DFT results

compound; symmetry; case; theory; remark; result; experiment
Cd4As2Br3; #205; -; GGA-PBE; -; a 12.943 Å; a = 12.625 Å (150 K, diffraction)
CaB6; Pm-3m; -; MS2; -; cell volume per atom 10.1 Å3/atom; volume = 10.17 Å³/atom (diffraction)
gamma-Sn3N4; -; -; r2SCAN+D3; -; theoretical E_g^dir 1.01 eV; band gap = 1.6 eV (powder, soft X-ray absorption and emission spectroscopy)
A15 Nb3Sn; Pm-3n; -; HSE06+D3; -; magnetization M 0.18 μB/atom; -
EuIr2Si2; #139; -; optB86b-vdW; -; cell volume per atom 17.0 Å3/atom; volume = 16.78 Å³/atom (diffraction)
orthorhombic FeTe2; -; -; B3LYP; -; cell volume per atom 22.9 Å3/atom; volume = 21.44 Å³/atom (diffraction)
CdCl2; #166; -; revPBE+D3; -; heat of formation -1.20 eV per atom; formation enthalpy = -391.5 kJ/mol (C19, 298.15 K)
Sb2O3; Fd-3m; -; r2SCAN+D4; -; a 11.149 Å; a = 11.152 Å (senarmontite, cubic, 299 K)
o-LiBH4; -; -; r²SCAN; -; theoretical bandgap energy 7.61 eV; -
greenockite (CdS); -; -; r2SCAN+D3; -; frequency of the highest optical mode at Γ with LO–TO splitting 301 cm-1; zone-centre LO phonon = 304 cm⁻¹ (wurtzite)
Na2MnGe2Se6; I4/mcm; -; AM05; -; μ_spin(Mn) 4.08 Bohr magnetons; -
orthorhombic CuGeO3; Pmma; -; revPBE; it relaxed far from the starting structure; cell volume per atom 19.6 Å3/atom; volume = 11.98 Å³/atom (diffraction)
NaCl-type TbN; -; -; vdW-DF3-opt2; -; "elastic stiffness c33 360 GPa; elastic stiffness c44 119 GPa; elastic stiffness c66 119 GPa"; -
CaNb2O6; #60; -; r²SCAN; of the electrons alone, at long wavelengths; "RI 2.09; optical birefringence 0.122"; refractive index = 2.07 (fersmite, single crystal, least principal value)
alpha-BiNbO4; -; -; B3LYP; -; theoretical bandgap energy 4.80 eV; band gap = 3.08 eV (powder, diffuse reflectance)
orthorhombic CrB; -; -; revPBE; -; μ_spin(Cr) 0.00 Bohr magnetons; -
LaCoGe3; #107; -; r2SCAN0; -; cell volume per atom 18.4 Å3/atom; volume = 18.67 Å³/atom (diffraction)
RbFeMo2O8; #164; -; BLYP; without LO-TO splitting; highest Γ-point phonon frequency 909 cm-1; -
Rb3Nb2AsSe11; #9; at the r2SCAN+rVV10 geometry; DD-RSH-CAM with spin-orbit coupling; -; theoretical E_g^dir 2.35 eV; -
KEuGeS4; #4; -; vdW-DF3-opt2; -; heat of formation -1.19 eV per atom; -
PrScO3; Pnma; on the r2SCAN structure; LC-ωPBE; 4f levels left out; theoretical E_g^dir 11.64 eV; band gap = 4.74 eV
GaV4S8; #216; -; r2SCAN+D4; -; heat of formation -1.16 eV per atom; -
Ba6SbB3S12; #14; -; r2SCAN+rVV10; -; heat of formation -1.66 eV per atom; -
KAl3(SO4)2(OH)6; R-3m; -; vdW-DF-cx; -; "a 7.019 Å; lattice parameter c 17.108 Å"; a = 6.97, c = 17.39 Å (alunite)
LaSbS2Br2; #14; -; PBE+D3; -; cell volume per atom 27.4 Å3/atom; volume = 28.48 Å³/atom (diffraction)
LaPdBi; #216; -; r²SCAN; -; a 6.924 Å; a = 6.82 Å
CdSb; #61; -; RPBE; -; "elastic stiffness c33 55.4 GPa; elastic stiffness c44 13.0 GPa; elastic stiffness c66 17.1 GPa"; -
orthorhombic LaGaO3; #62; -; BEEF-vdW; -; cell volume per atom 12.4 Å3/atom; volume = 11.78 Å³/atom (diffraction)
ZrPd; Cmcm; -; LDA; -; "a 3.298 Å; b-axis length 10.212 Å; lattice parameter c 4.290 Å"; -
ZrSiO4; #141; -; HSE; -; theoretical bandgap energy 6.49 eV; band gap = 6.5 eV (body-centred tetragonal, approximate)
Bi12SiO20; #197; -; PBE+D3; -; heat of formation -1.43 eV per atom; -
perovskite NaOsO3; -; -; PBE0; -; heat of formation -1.27 eV per atom; -